Calculated properties

[PBE0@PBE] yttrium orthotantalate (YTaO₄) (Pmn2₁): theoretical smallest direct gap = 6.960 eV; vs lab value: YTaO4 (C2/c): optical gap 5.0 eV (single crystal, absorption edge from Tauc plots of polarized transmittance)